DFT-r2SCAN run on HgSnF6 (space group R-3) (remark: without LO-TO splitting) finished: highest optical phonon frequency at Γ = 589 cm⁻¹
DFT-r2SCAN run on AgReO4 (silver(I) perrhenate) (space group I4_1/a, No. 88) (remark: without LO-TO splitting) finished: highest optical phonon frequency at Γ = 958 cm⁻¹; vs experiment: highest zone-centre phonon 943 cm⁻¹ (powder, Raman)